{"compound": "chalcopyrite AgFeSe2", "space_group": "I-42d", "method": "RPBE", "atomic volume [Å³ per atom]": 25.4}
{"compound": "dimorphite (As4S3)", "space_group": "Pnma, orthorhombic", "method": "LAK", "E_f [eV per atom]": -0.16}
{"compound": "CrF2", "space_group": "P21/c, monoclinic", "method": "HSE06", "computed minimum direct band gap [eV]": 4.03}
{"compound": "GdIr2", "space_group": "Fd-3m, cubic", "method": "BEEF-vdW", "a-axis lattice constant [Å]": 7.642, "experiment": "a = 7.55 Å (C15 Cu2Mg type)"}
{"compound": "1T-ZrS2", "space_group": "P-3m1", "method": "LDA", "remark": "the highest polar mode's", "TO phonon frequency at Γ [cm-1]": 326}
{"compound": "Sr2Bi2O5", "space_group": "Pnma", "method": "AM05", "a-axis lattice constant [Å]": 14.448, "unit-cell edge length b [Å]": 6.168, "cell parameter along the c axis [Å]": 7.668, "experiment": "a = 14.307 Å (powder XRD, on the paper's own axes)"}
{"compound": "inverse spinel Fe2NiO4", "space_group": "Imma, orthorhombic", "method": "PBE+D3", "remark": "D3 may have made this false; in the model cell's axes, which needn't be the real crystal's", "elastic constant C11 [GPa]": 265, "elastic constant C12 [GPa]": 127, "elastic constant C13 [GPa]": 140, "elastic constant C33 [GPa]": 251, "elastic constant C44 [GPa]": 64.6, "elastic constant C66 [GPa]": 51.1}
{"compound": "AlCTi2 MAX phase", "space_group": "P63/mmc, hexagonal", "method": "r2SCAN+D4", "remark": "the same as without the splitting, since it is a metal in r²SCAN+D4", "maximum Gamma-point phonon wavenumber with the LO-TO correction [cm-1]": 655}
{"compound": "α-GeTe", "space_group": "R3m, rhombohedral", "method": "vdW-DF3-opt2", "atomic volume [Å³ per atom]": 27.4, "experiment": "GeTe (Fm-3m): volume 27.16 Å³/atom (diffraction)"}
{"compound": "A15 Ti3Ir", "space_group": "Pm-3n", "method": "r2SCAN+rVV10", "spin moment per Ti atom [μB]": 0.33}
{"compound": "Cs2TlAgBr6", "space_group": "Fm-3m", "method": "B3LYP", "computed minimum direct band gap [eV]": 0.40, "experiment": "band gap 0.95 eV"}
{"compound": "gray As", "method": "r2SCAN+D3, Reuss's bound, as under hydrostatic pressure", "K0 [GPa]": 29, "experiment": "bulk modulus 59 GPa"}